With r²SCAN, we obtain for Mo2SiTc (P42/mmc, tetragonal) a net magnetic moment of 0.00 μB/atom.

With r2SCAN+rVV10, we obtain for In2O4Pb (Pnma, orthorhombic) a net magnetic moment of 0.00 μB/atom.

With HSE06, we obtain for AlCuMg2Te4 (I-42m, tetragonal) a net magnetic moment of 0.00 μB/atom.

With r2SCAN+U, we obtain for O17Si4V6 (P1, triclinic) a net magnetic moment of 0.00 μB/atom.

Calculations on AgAl2KS4 (Pbca, orthorhombic) with r2SCAN+rVV10 yield a net magnetic moment of 0.00 μB/atom.

With r2SCAN+rVV10, we obtain for ordered NaSn0.5Ge0.5I1.5Br1.5 (R3, rhombohedral) a net magnetic moment of 0.00 μB/atom.

Calculations on CeCl2O (P63/mmc, hexagonal) with HSE06+D3 yield a net magnetic moment of 0.00 μB/atom.

Calculations on beta-BiO4Ta with HSE06 yield a net magnetic moment of 0.00 μB/atom.

Calculations on ordered Na0.5Li0.5N3 (Pnma, orthorhombic) with r2SCAN+rVV10 yield a net magnetic moment of 0.00 μB/atom.

Calculations on Be2CuO3 (P42/mmc, tetragonal) with r2SCAN+U yield a net magnetic moment of 0.00 μB/atom.

With r²SCAN, we obtain for Ca2O7Ta2 (Imma, orthorhombic) a net magnetic moment of 0.00 μB/atom.

Calculations on delafossite CuFeO2 with r2SCAN+U+rVV10 yield a net magnetic moment of 0.00 μB/atom. Experimentally, it has a saturation moment per atom of 1.25 μB (delafossite, rhombohedral, powder, in a saturating field, 8 K, pulsed-field magnetization).